Simulation summary

Within rSCAN, GaNiCr4C2 in P-6m2, #187 is found to have a heat of formation of 0.09 eV atom⁻¹.

Cd8Te3Se5 in Cm, #8 was studied in GW (G₀W₀@r2SCAN) (remark: doubtful), where its calculated VBM–CBM gap equals 1.19 eV.

Within SG4, W2B in I4/mcm (+5.4% shear strain between [001] and [100]) is found to have an electronic DOS in a window of about ±0.2 eV centered on the Fermi energy of 0.545 states/eV per atom.

Within LDA, CdSnTe2 in P4/mmm is found to have a mean atomic volume of 28.5 Å3/atom.

Experimentally, MnTe (NiAs type, P63/mmc) has an ordered moment of 5 μB (for Mn). MnTe in P4/nmm, #129 was studied in LDA (remark: not the ground state), where its electronic DOS in a window of about ±0.2 eV centered on the Fermi energy equals 0.835 states/eV per atom, its spin polarisation in the vicinity of the Fermi level equals 47.85 % and its max. atomic spin moment m_s equals 1.650 μB.

Bi2Sn8AsP3 in Pm, #6 was studied in MACE-MPA-0 (machine-learned potential) (remark: doubtful: it relaxed to a cell whose proportions differ from the given one's by over 8%), where its heat of formation equals 0.02 eV atom⁻¹.

In experiments on SiS2 (Ibam), the formation enthalpy is -250 kJ/mol (298 K, thermochemical tables). SiS2 in Pa-3, #205 was studied in LDA, where its heat of formation equals -0.46 eV atom⁻¹.

SnCdS in P21/m, #11 was studied in GGA-PBEsol (remark: without LO-TO splitting), where its highest phonon wavenumber at q = 0 (without LO–TO splitting) equals 243 cm-1.